- graphite (C) [P63/mmc]: optB88-vdW volume 8.8 Å3/atom [measured: volume = 8.82 Å³/atom (diffraction)]
- WSSe [Pm, No. 6], +2.25% uniaxial strain along [001]: rev-vdW-DF2 volume 19.7 Å3/atom
- FeC4O4 [Ibam, No. 72], -2% uniaxial strain along [100]: r2SCAN+rVV10 volume 13.4 Å3/atom
- YSn2 [I41/amd, No. 141]: DFT-LDA volume 26.6 Å3/atom
- Nb2PdTe4 [C2/m, No. 12]: GGA-PBEsol volume 22.9 Å3/atom
- Ta2NbMo3 [R-3m, No. 166]: DFT-LDA volume 16.7 Å3/atom
- Ti3Cu4 [I4/mmm]: EAM (force field) (remark: doubtful: it relaxed to a cell whose proportions differ from the given one's by over 8%) volume 14.4 Å3/atom [measured: volume = 13.86 Å³/atom (diffraction)]
- Sb4SSe3Te2 [R3m], -2% biaxial strain in the (0001) plane: rev-vdW-DF2 volume 27.8 Å3/atom
- Ba2CoZnO2S2 [P3m1, No. 156]: r²SCAN volume 21.1 Å3/atom
- Sc2TiC3 [P-3m1, No. 164]: MACE-MPA-0 (machine-learned potential) volume 11.9 Å3/atom
- L12 Pt3Ag [Pm-3m, No. 221], +0.5% uniaxial strain along [110]: GGA-PBEsol volume 15.3 Å3/atom [measured: unstrained Pt3Ag (Pm-3m): volume = 14.83 Å³/atom (diffraction)]
- ordered Mg2Sn0.5Si0.5O4 [P3m1, No. 156], -2% uniaxial strain along [1-100]: GGA-PBEsol volume 11.2 Å3/atom